Calculated properties

With HSE06, we obtain for AgBiP2Se6 (R-3) a calculated electronic band gap of 2.05 eV. As measured, it has a band gap of 1.4 eV (powder, 295 K, diffuse reflectance). Calculations on TiZnN$_2$ (P3m1, #156) with HSE06 yield a calculated electronic band gap of 2.15 eV. Calculations on VCsS$_2$ (I-42d, #122) with PBE yield a calculated electronic band gap of 0.00 eV. Calculations on Nb$_2$Tl$_4$S$_{11}$ (C2, #5) with r²SCAN+rVV10 yield a calculated electronic band gap of 1.05 eV.